Simulation summary

r²SCAN run on Mg5Tl (R3) finished: volume = 23.5 Å3/atom
r²SCAN run on RbReO4 (I41/amd) finished: volume = 21.5 Å3/atom
r2SCAN+rVV10 run on TlIrS2 (P6_3/mmc) finished: volume = 20.1 Å3/atom
r²SCAN run on RuIr2B2 (P-6m2) finished: volume = 11.4 Å3/atom
PBE+U run on Cs2NiF5 (P4/mmm) finished: volume = 22.1 Å3/atom
r²SCAN run on glaserite-type K3LuV2O8 finished: volume = 15.9 Å3/atom [measured: volume 16.07 Å³/atom (293 K, diffraction)]
PBE run on Th7Fe3 (P6_3mc) finished: volume = 25.3 Å3/atom
r2SCAN+rVV10 run on RbNaSnS2 (Pnma) finished: volume = 29.2 Å3/atom
r²SCAN run on Fe11Co3Au2 (Pm-3m) finished: volume = 12.5 Å3/atom
r²SCAN run on Tl2CoFeTe4 (I-42m) finished: volume = 30.2 Å3/atom
r2SCAN+rVV10 run on TlAlTi2O6 (Cmcm) finished: volume = 13.3 Å3/atom
r2SCAN+U run on Cs2CuFeO4 (I-4) finished: volume = 18.1 Å3/atom
r²SCAN run on Hf5Zr4C (R-3m), non-spin-polarized finished: volume = 21.0 Å3/atom
PBE run on Cs3GaF6 (Fm-3m) finished: volume = 21.9 Å3/atom [measured: volume 21.08 Å³/atom (diffraction)]
r2SCAN+U run on Rb7V2I5Br6 (C2/m) finished: volume = 41.7 Å3/atom
HSE06 run on BeTeO4 (I-4) finished: volume = 15.4 Å3/atom